Ge4TeS3 [R3m] / DFT-PBE (remark: doubtful) / electron effective mass m*: 0.15 m_e
orthorhombic hafnium titanium germanide (HfTiGe2) [Amm2], (010)-oriented surface, t_film = 7.6 Å / MS2 / electron work function: 3.9 eV
ZnSiN2 [P3m1], (11-20) surface, 6.1 Å film / DFT-PBE / ionization potential: 5.4 eV
SnSi5Ge5C [Cm] / PET-OMat-S (machine-learned potential) / bulk modulus B: 76 GPa
tetragonal barium calcium zirconium oxide (Ba3CaZr4O12) [P-42m] / SevenNet-l3i5+D3(BJ) (machine-learned potential) (remark: doubtful: the cell and its end members may not have kept one structure) / energy relative to the composition-weighted average of BaZrO3 and CaZrO3 in their I4/mcm forms: 17.89 meV per atom
FeAs4 [C2/c], (001) surface, 14.8 Å film / LDA+U (remark: doubtful: it includes the strain energy of another functional's geometry) / E_surf: 1.0 J m⁻²
trigonal InGa3As2Sb2 [P3m1], substitutional Mg on the Ga site (MgGa) (site 3 of 3), (0001)-oriented, in-plane biaxial strain of +1.6%, 1 of 12 sites doped / DFT-PBE (remark: doubtful) / ΔE_sub: -0.4 eV
ilmenite-type MgGeO3 / SevenNet-l3i5 (machine-learned potential) / average volume per atom: 10 Å^3/atom; vs measured: volume = 9.67 Å³/atom (diffraction)
tetragonal titanium nitride (TiN) [I4/mmm], neutral N-site vacancy (VN), 32-atom supercell at +3.6% (001) epitaxial strain / DFT-PBE / mean radial displacement of the defect's first coordination shell (positive outward): 0.122 Å / largest displacement magnitude among host-lattice atoms: 0.143 Å
NaHFCl [R3m], (11-20) surface, 4.1 Å film / DFT-r2SCAN / electron affinity χ: 1.6 eV
Sn2GeSi3N8 [Pm] / DFT-PBEsol / average volume per atom: 13 Å^3/atom
cubic aluminum nitride (AlN) [F-43m] / MACE-MPA-0+D3(BJ) (machine-learned potential) / ΔEf: -1.5 eV per atom; vs measured: AlN (hexagonal, P63mc): formation enthalpy = -318.6 kJ/mol
hexagonal lead sulfide (PbS) [P63mc] / DFT-r2SCAN / calculated minimum direct energy gap: 1.276 eV; vs measured: PbS (rocksalt, Fm-3m): smallest direct gap = 0.41 eV (300 K)
tetragonal cobalt palladium germanide (CoPdGe) [P4/nmm], (100)-oriented surface, t_film = 7.1 Å / PET-OMat-S (machine-learned potential) / E_surf: 1.5 J m⁻²
rocksalt SnTe [Fm-3m], substitutional Ga on the Sn site (GaSn), on 1 of 16 sublattice sites / DFT-PBE (remark: doubtful) / ΔE_sub: -0.2 eV
Hf2GeSiO8 [I-4] / DFT-PBE / hole effective mass mh* harmonically averaged over directions: 1.499 m_e